Simulation summary

Crystal; Symmetry; Case; Theory; Volume [Å³/atom]; experiment
NiO6SrTe; P312, trigonal; -; GGA-PBEsol; 13.1; -
Ga2MgSe4; Cmcm, orthorhombic; -; GGA-PBEsol; 20.4; -
NaCl-type CdSe; -; (110) in-plane biaxial strain of -1.2%; MS2; 22.4; unstrained CdSe (P63mc): volume = 28.05 Å³/atom (diffraction)
FrI2K; R-3m, rhombohedral; -; BEEF-vdW; 56.1; -
Ag5Zn; Pmmm, orthorhombic; -; GAM; 18.6; -
InSTl; Cmcm, orthorhombic; -; HSE06 hybrid DFT; 29.0; -
BaAgBi; P-6m2; -; GGA-PBEsol; 32.4; BaAgBi (P63/mmc): volume = 32.39 Å³/atom (diffraction)
LN-type O3SnZn; -; (11-20) in-plane biaxial strain of +1%; PET-OMAD-S+D3(BJ) (machine-learned potential); 11.2; -
ordered GaP0.2As0.8; I-4, tetragonal; -; r2SCAN+SOC; 22.2; -
AuBaNaSe2; P2/c, monoclinic; -; OFR2; 28.8; -
Cd2O6SbY; R3, rhombohedral; -; DFT-LDA; 12.8; -
Ba3O8Sb2; R-3m, rhombohedral; (0001) in-plane biaxial strain of +1.2%; r2SCAN meta-GGA; 17.8; -
ordered Mo0.5W0.5Ge2; Cmmm, orthorhombic; pressure: 9 GPa; GGA-PBEsol; 14.2; -
Ge2Sn2S3Se; R3m; -; PET-OMAD-S (machine-learned potential); 22.1; -
GeMg3S8Zn3; C2/m, monoclinic; -; r2SCAN meta-GGA; 17.9; -
Al3As3In2Sb2; Imm2, orthorhombic; -; r2SCAN meta-GGA; 27.5; -